Computed values

compound	space group	case	functional	volume per atom [Å^3/atom]	expt.
CaCdI4	C2/m, no. 12	-	PET-OMat-S+D3(BJ) (machine-learned potential)	37.6	-
Cd7HgS8	Cm, no. 8	-2% biaxial strain in the (010) plane	Stillinger-Weber (force field)	24.2	-
anatase titanium dioxide	-	-2% biaxial strain in the (100) plane	GFN1-xTB (tight binding)	10.0	unstrained TiO2 (I41/amd): volume 11.17 Å³/atom (diffraction)
rock-salt germanium selenide	Fm-3m, no. 225	-	PBE+SOC	22.7	GeSe (Pnma): volume 22.91 Å³/atom (diffraction)
Sr2TiNbO6	P4/mmm, no. 123	-1% biaxial strain in the (001) plane	RPBE	12.9	-
HfWTiO6	Imm2, no. 44	-	MACE-MPA-0 (machine-learned potential)	10.4	-
La2ScFeO6	P4/mmm, no. 123	-	LDA	11.6	-
RuIrCo	P3m1, no. 156	-1.5% biaxial strain in the (0001) plane	SevenNet-l3i5 (machine-learned potential)	13.1	-